Computed values

According to r2SCAN+rVV10, CdIn2ZrS6 (I41/amd) has a V/N of 23.7 Å3/atom.
According to r2SCAN meta-GGA, Fe4TiScGe2 (P4/mmm) has a V/N of 14.0 Å3/atom.
At the r2SCAN meta-GGA level, Ta3LiSi6N12 (P63/mcm) shows a V/N of 10.7 Å3/atom.
At the r2SCAN meta-GGA level, Pt6PdNi2 (P-31m) shows a V/N of 14.5 Å3/atom.
At the r2SCAN meta-GGA level, PbInTlHf4B2N (R3m) shows a V/N of 17.2 Å3/atom.
According to r2SCAN meta-GGA, SnW13V3Sb (I4mm) has a V/N of 16.5 Å3/atom.
According to r2SCAN meta-GGA, LaLi2BC2 (I4/mmm) has a V/N of 12.7 Å3/atom.
At the r2SCAN+rVV10 level, PtEr6Br10 (P-1) shows a V/N of 30.1 Å3/atom.
At the r2SCAN meta-GGA level, CuRbGeS3 (C2/c) shows a V/N of 23.7 Å3/atom.
At the DFT (PBEsol) level, Na2PdPtCuAg (P-1) shows a V/N of 17.4 Å3/atom.
According to r2SCAN meta-GGA, NaRh4Si3 (P4/mmm) has a V/N of 15.5 Å3/atom.
According to r2SCAN+rVV10, Hf2TlGeTe2 (P63/mmc) has a V/N of 26.0 Å3/atom.
According to r2SCAN meta-GGA, LaScGe (I4/mmm) has a V/N of 26.1 Å3/atom.
At the r2SCAN meta-GGA level, Ca5Mg4N6 (P21/c) shows a V/N of 14.5 Å3/atom.
At the r2SCAN meta-GGA level, Co3Ir (C2/m) shows a V/N of 11.9 Å3/atom.
At the r2SCAN meta-GGA level, Sr3P2O (P4/mbm) shows a V/N of 22.7 Å3/atom.
At the r2SCAN meta-GGA level, Bi2MnZr6 (P-62m) shows a V/N of 22.7 Å3/atom.
At the r2SCAN meta-GGA level, Cu5Li2Na3O6F2 (P21/m) shows a V/N of 11.2 Å3/atom.
At the r2SCAN+rVV10 level, MoAgNa2Cl6 (P-31c) shows a V/N of 24.0 Å3/atom.
At the r2SCAN meta-GGA level, NiBaP (Cmce) shows a V/N of 22.5 Å3/atom.
At the r2SCAN meta-GGA level, ScLaN2 (P63/mmc) shows a V/N of 14.3 Å3/atom.
At the r2SCAN meta-GGA level, CdSb2O4 (P42/mbc) shows a V/N of 17.8 Å3/atom.
At the r2SCAN+U level, Rh2O3(II)-type Fe2O3 shows a V/N of 9.9 Å3/atom. Experimentally, Fe2O3 (R-3c) has a volume of 10.04 Å³/atom (diffraction).
According to r2SCAN+rVV10, MgLi4SiTe4I2 (C222) has a V/N of 30.6 Å3/atom.